{"formula": "Ni6MnO8", "sg": "R-3m", "case": "neutral Ni vacancy (site 2 of 2), 30-atom cell", "xc": "PBE", "mean outward shift of the defect site's first shell of neighbours [Å]": 0.139, "largest shift of a host atom [Å]": 0.158}
{"formula": "SrPbTi2O6", "sg": "Fm-3m", "xc": "revTPSS", "remark": "doubtful", "mean electron mass [electron masses]": 0.61}
{"formula": "Mg2SnSe3", "sg": "Immm", "case": "bismuth substituting for tin, 1 in every 5 substituted", "xc": "PBEsol", "computed widest gap near the Fermi level [eV]": 0.687, "computed gap between filled and empty levels [eV]": 0.000}
{"formula": "ordered Hf0.5Ti0.5Si2", "sg": "F222", "xc": "PBEsol", "density of states within about 0.2 eV of the Fermi level [states/eV per atom]": 0.340}
{"formula": "zinc blende gallium monoarsenide", "sg": "F-43m", "case": "(110) surface plane, t_film = 4.1 Å", "xc": "PBE", "surface energy [J/m²]": 0.44, "experiment": "surface energy 0.86 J/m² (zinc-blende, (110) face)"}
{"formula": "HfNi4As2", "sg": "P42/mnm", "case": "(001) surface, 3.8 Å film", "xc": "PBE", "surface energy [J/m²]": 1.35}
{"formula": "NiTiO3 (nickel titanium trioxide)", "sg": "R3c", "xc": "optB88-vdW", "remark": "not the ground state", "net moment [μB per atom]": 0.40, "experiment": "NiTiO3 (R-3): saturation moment per atom 0.446 μB (in a saturating field, 1.5 K, pulsed-field magnetisation)"}
{"formula": "zinc-blende CdS", "sg": "F-43m", "xc": "PBEsol", "volume [Å³ per atom]": 24.8, "experiment": "volume 24.81 Å³/atom (diffraction)"}